Computed values

We ran r²SCAN+D3(BJ) on chalcopyrite CuAlS₂ (ε_[001] = +3%, uniaxial) (remark: without LO-TO splitting) and found that its highest phonon wavenumber at q = 0 (without LO–TO splitting) is 451 cm⁻¹. In the lab, unstrained CuAlS2 (I-42d) shows a highest zone-centre phonon of 446 cm⁻¹ (single crystal, 300 K, Raman scattering).

When KNaCu2Se2 in P-3m1 (-3% biaxial strain in the (0001) plane) is calculated with r2SCAN (remark: without LO-TO splitting), the highest phonon wavenumber at q = 0 (without LO–TO splitting) is 245 cm⁻¹.

When SrIn₂P₂ in R-3m is calculated with HSE06 (remark: without LO-TO splitting), the highest phonon wavenumber at q = 0 (without LO–TO splitting) is 281 cm⁻¹.

When WCu₂ in I4/mmm (at the lattice parameters of TaCu₂) is calculated with HSEsol (remark: without LO-TO splitting), the highest phonon wavenumber at q = 0 (without LO–TO splitting) is 217 cm⁻¹.

We ran PBEsol on BaZnO₂ in Cmcm (remark: without LO-TO splitting) and found that its highest phonon wavenumber at q = 0 (without LO–TO splitting) is 633 cm⁻¹.

When Cs₂HfF₆ in Fm-3m is calculated with PBEsol (remark: without LO-TO splitting), the highest phonon wavenumber at q = 0 (without LO–TO splitting) is 586 cm⁻¹.

We ran r2SCAN on D03 Fe₃Ga (remark: without LO-TO splitting) and found that its highest phonon wavenumber at q = 0 (without LO–TO splitting) is 289 cm⁻¹.

We ran r2SCAN on InGaB2N4 in Amm2 (+1.2% uniaxial strain along [010]) (remark: without LO-TO splitting) and found that its highest phonon wavenumber at q = 0 (without LO–TO splitting) is 938 cm⁻¹.

We ran HSE06+D3(BJ) on In₄Se₃S in R3m (P = 1.5 GPa) (remark: without LO-TO splitting) and found that its highest phonon wavenumber at q = 0 (without LO–TO splitting) is 285 cm⁻¹.

When Cd4Zn3S6Se in R3m is calculated with HSE06 (remark: without LO-TO splitting), the highest phonon wavenumber at q = 0 (without LO–TO splitting) is 332 cm⁻¹.

When NaIrTe₂ in P6₃/mmc (+0.75% biaxial strain parallel to (0001)) is calculated with r2SCAN (remark: without LO-TO splitting), the highest phonon wavenumber at q = 0 (without LO–TO splitting) is 177 cm⁻¹.

We ran PET-OMAD-S (machine-learned potential) on Hf2C in Fd-3m (remark: without LO-TO splitting) and found that its highest phonon wavenumber at q = 0 (without LO–TO splitting) is 637 cm⁻¹.